Simulation summary

MACE-MPA-0 (machine-learned potential) gives tetragonal SrTiO<sub>3</sub> (strontium titanate) (P4mm) a volume of 12.3 Å³ per atom. As measured, SrTiO3 (Pm-3m) has a volume of 11.91 Å³/atom (diffraction).

PET-OMat-S (machine-learned potential) predicts that B4 Fe2 Ni1 Pt1 (Pm, No. 6) (periodic 2/2 multilayer) has an energy of formation of -0.18 eV per atom.

r2SCAN predicts that NbWGeSi3 (Cm) has a volume of 14.4 Å³ per atom.

PBE gives α-molybdenum disilicide a volume of 13.6 Å³ per atom. When it is measured, the volume is 13.42 Å³/atom (diffraction).